1. BaCaTi2O6 (P4/mmm), -0.8% uniaxial strain along [110]: LAK computed smallest direct gap 2.651 eV
2. AlB2-type MgB2 (P6/mmm), at 3 GPa: PBE lattice constant a 3.060 Å, lattice constant c 3.482 Å, density 2.702 g/cm³, mean distance to the nearest neighbour 2.004 Å, shortest distance from Mg to its first shell of neighbours 2.480 Å, longest distance from Mg to its first shell of neighbours 2.480 Å [lab value: MgB2 (P6/mmm) at ambient pressure: density 2.57 g/cm³; MgB2 (hexagonal AlB2-type, P6/mmm) at ambient pressure: a = 3.085, c = 3.522 Å (300 K, single-crystal x-ray diffraction)]
3. Sc2YAlO6 (R32, #155): PBE volume 12.2 Å³ per atom
4. GeSi4C5 (P3m1), +1% biaxial strain in the (0001) plane: PBE+D3 hole mass (harmonic mean over directions) 0.591 m_e